First-principles data

MgHg4Zn2Se7 (space group Imm2) by SevenNet-l3i5+D3(BJ) (machine-learned potential) -> atomic volume 27.0 Å3/atom
BaCa₃S₄ (space group Cmmm), P2/m ordering by DFT (r2SCAN) -> atomic volume 25.7 Å3/atom
wurtzite InSb (space group P63mc), -2.4% uniaxial strain along [0001] by hybrid DFT (HSE06) -> atomic volume 34.6 Å3/atom; vs observed: unstrained InSb (F-43m): volume 33.98 Å³/atom (diffraction)
HfTi₂Zn₃ (space group P4/mmm) by PET-OMat-S (machine-learned potential) -> atomic volume 16.4 Å3/atom